Simulation summary

compound	symmetry	system	functional	result	lab value
Ti₄Ru₃Cu intermetallic	Pmmm	-	PET-OMat-S (machine-learned potential)	shear modulus (VRH average) 70.79 GPa; E_VRH 187.9 GPa; Poisson's ratio (Voigt–Reuss–Hill average) 0.327; polycrystalline P-wave velocity 5.889 km/s; transverse acoustic velocity vT in polycrystalline form 2.987 km/s; θD from the mean sound velocity 407.8 K	-
KTlPdCl3Br	Pm	-	rVV10	calculated electronic band gap 0.98 eV	-
In₄Ga₃Sb₂As₅	R3m	-	HSE06	calculated electronic band gap 0.15 eV	-
ordered AlP₀.₂₅As₀.₇₅	P4̄m2	-	PBEsol+D3(BJ)	conduction-band effective mass 0.30 m_0	-
ZrIrAl intermetallic	P6₃/mmc	-	r2SCAN	average DOS within approximately ±0.2 eV of the Fermi level 0.411 states/eV per atom; free-carrier plasma energy averaged over all directions 5.420 eV; ħω_p,ab 4.917 eV; c-axis Drude plasma frequency 6.306 eV; directionally averaged resistivity–mean free path product 11.96 10⁻¹⁶ Ω m²; ρλ perpendicular to the c-axis 13.14 10⁻¹⁶ Ω m²	-
Ni₂CuSn intermetallic	P6₃/mmc	-	LDA	volume per atom 13.3 Å3/atom	Ni2CuSn (Fm-3m): volume 13.05 Å³/atom (diffraction)
rubidium calcium tantalum oxide RbCa₂TaO₅	Immm	-	r2SCAN	formation energy from the elements -3.06 eV per atom	-
tantalum oxide Ta₂O₅	Cmmm	3 GPa	PBEsol	θD from the mean sound velocity 425.7 K	-
ordered Ba₀.₅Ca₀.₅AgAs	P3̄m1	-	LDA+SOC	shear modulus (VRH average) 36.29 GPa; E_VRH 91.51 GPa; single-crystal elastic constant C11 147.5 GPa; single-crystal elastic constant C12 56.86 GPa; single-crystal elastic constant C13 35.56 GPa; single-crystal elastic constant C33 70.44 GPa	-
cesium lanthanum telluride CsLaTe₂	R3m	-	PBEsol	shear modulus (VRH average) 13.34 GPa; E_VRH 34.18 GPa; single-crystal elastic constant C11 42.05 GPa; single-crystal elastic constant C12 17.50 GPa; single-crystal elastic constant C13 17.12 GPa	-
HfTi2S5Se	P3m1	on the lattice of HfZr2S5Se	HISS	calculated min. direct gap 1.165 eV	-
CGe2Si5	I-42m	-	HISS	calculated electronic band gap 1.04 eV	-
Ga₄AlBN₂As₄	Cm	-	PET-OMat-S (machine-learned potential)	volume per atom 17.8 Å3/atom	-
K2TiRuO6	Fm-3m	-	OFR2	volume per atom 11.6 Å3/atom	-
lead aluminum zirconium oxide PbAl₂ZrO₆	P3̄m1	-	MACE-MPA-0 (machine-learned potential)	shear modulus (VRH average) 49.82 GPa; E_VRH 133.1 GPa; single-crystal elastic constant C11 159.3 GPa; single-crystal elastic constant C12 97.83 GPa; single-crystal elastic constant C13 123.1 GPa; single-crystal elastic constant C33 266.3 GPa	-
ordered YSc₀.₅In₀.₅N₂	P4mm	-	r2SCAN	orientationally averaged effective hole mass (harmonic average) 0.402 m_0	-